crystal & symmetry & case & functional & remark & result & experiment \\
\hline
TaSiC$_{2}$ & R3m, No. 160 & - & r2SCAN+rVV10 & - & density of states within about 0.2 eV of the Fermi level 0.364 states/eV per atom; mean Fermi velocity 3.759 10⁵ m/s & - \\
HfZrO$_{4}$ & P$\bar{4}$m2, No. 115 & pressure: 2 GPa & DFT (PBE) & - & lowest optical phonon at the zone centre (negative if imaginary) 71.09 cm⁻¹ & - \\
LiMnO$_{2}$ & P2/c, No. 13 & pressure: 2 GPa & DFT (PBE) & - & volume 9 Å³ per atom & LiMnO2 (Pmmn) at ambient pressure: volume = 9.23 Å³/atom (diffraction) \\
Au$_{3}$Cu & Pm$\bar{3}$m, No. 221 & under biaxial strain of +0.5% in the (001) plane & PET-OMat-S (machine-learned potential) & - & volume 17 Å³ per atom & unstrained Au3Cu (Pm-3m): volume = 15.76 Å³/atom (diffraction) \\
AlN & - & under biaxial strain of +3.6% in the (0001) plane & r2SCAN meta-GGA & - & static dielectric constant 9 & unstrained AlN (hexagonal, P63mc): static permittivity = 9.1 \\
InGaPAs & P3m1 & +2.4% biaxial strain in the (0001) plane & PET-OMAD-S (machine-learned potential) & without LO-TO splitting & highest zone-center phonon 305 cm⁻¹ & - \\
Ga$_{4}$N$_{3}$P & P$\bar{6}$m2, No. 187 & - & PBEsol+D3(BJ) & doubtful: it relaxed to a cell whose proportions differ from the given one's by over 8% & formation energy 0.4 eV per atom & - \\
alpha-CsReO4 & I41/amd & - & HSE06@PBE & - & calculated band gap 5.9 eV & - \\
Ti4TaN5 & Immm & - & DFT (PBEsol) & - & formation energy -1.8 eV per atom & - \\
2H-SiC & P63mc & +1% biaxial strain in the (0001) plane & DFT (PBE) & - & strain normal to the (0001) plane -0.180 % & - \\
Rb2Ge2Cl3I3 & Pmmm & - & rev-vdW-DF2 & - & volume 36 Å³ per atom & - \\
TiWO$_{4}$ & I$\bar{4}$m2, No. 119 & - & r2SCAN meta-GGA & - & lattice constant a 3.901 Å; lattice constant c 8.613 Å; density 7.492 g/cm³; mean distance to the nearest neighbour 1.952 Å; shortest distance from O to its first shell of neighbours 1.951 Å; longest distance from O to its first shell of neighbours 2.099 Å & - \\
MgZnO2 & R3m & - & WC & - & lowest optical phonon at the zone centre (negative if imaginary) 112.8 cm⁻¹ & - \\
Fe$_{2}$AsCl & - & 2D sheet & HSE06 hybrid DFT & doubtful: this k-mesh is coarse for a metal & work function 5.2 eV & - \\
Ni$_{2}$InSb & Pmn2$_{1}$, No. 31 & uniaxial [010] strain of +0.75% & DFT (PBE) & - & longest distance from Ni to its first shell of neighbours 2.973 Å & - \\
Pb3Hg3S3TeSe2 & P31m & - & HSE06 hybrid DFT & - & calculated smallest direct gap 1.180 eV & - \\
Sr$_{2}$TiBiO$_{6}$ & P4/mmm, No. 123 & - & SevenNet-0 (machine-learned potential) & without LO-TO splitting & highest zone-center phonon 719 cm⁻¹ & - \\
Ba2ZrTiO6 & Pmm2 & +1% biaxial strain in the (001) plane & DFT (PBE) & - & calculated smallest direct gap 2.670 eV & - \\
CoCuAl2 & P4/mmm & - & r2SCAN meta-GGA & - & density of states within about 0.2 eV of the Fermi level 0.275 states/eV per atom; mean Fermi velocity 7.659 10⁵ m/s; spin polarisation near the Fermi level 0.39 %; largest spin moment on one atom 0.769 μB & - \\
YScO$_{3}$ & P6$_{3}$/mmc, No. 194 & - & GW (G0W0@PBEsol) & - & calculated band gap 5.4 eV & YScO3 (phase not stated): band gap = 5.8 eV (film, co-sputtered on Ge) \\
TaReS$_{2}$Te$_{2}$ & P3m1, No. 156 & - & PBE+D3(BJ) & - & formation energy -0.4 eV per atom & - \\
cubic perovskite BaNbO3 & Pm-3m & - & DFT (PBEsol) & - & formation energy -3.0 eV per atom & - \\
In$_{2}$GaAlO$_{6}$ & P$\bar{6}$m2, No. 187 & - & DFT-LDA & - & electron effective mass 0.23 electron masses & - \\
MoSiC$_{2}$ & P3m1, No. 156 & uniaxial [0001] strain of +3% & DFT (PBEsol) & - & lowest optical phonon at the zone centre (negative if imaginary) 152.9 cm⁻¹ & - \\